Computed values

At the DFT (PBE) level, Ti2PI in P-6m2 shows an average volume per atom of 18.9 Å3/atom.
According to DFT (PBE), Ga2Al2P3As in #38 (1:1 superlattice) has an average volume per atom of 21.5 Å3/atom.
According to PBE+D3(BJ), Re2Mo2S2Se5Te in P3m1 (2 + 2 superlattice) has an average volume per atom of 19.3 Å3/atom.
At the PBE+D3(BJ) level, VMoS2Se2 in #156 shows an average volume per atom of 18.1 Å3/atom.
At the PET-OMat-S (machine-learned potential) level, GaIn2AsPSb in #6 (1:1 superlattice) shows an average volume per atom of 28.8 Å3/atom.
According to PET-OMat-S (machine-learned potential), TaVC2 in Imm2 has an average volume per atom of 10.5 Å3/atom.
At the rev-vdW-DF2 level, Mo2SSeTe2 in #156 shows an average volume per atom of 21.9 Å3/atom.
According to PET-OMat-S+D3(BJ) (machine-learned potential), orthorhombic SiSe2 has an average volume per atom of 27.1 Å3/atom. In experiments on it, the volume is 28.25 Å³/atom (diffraction).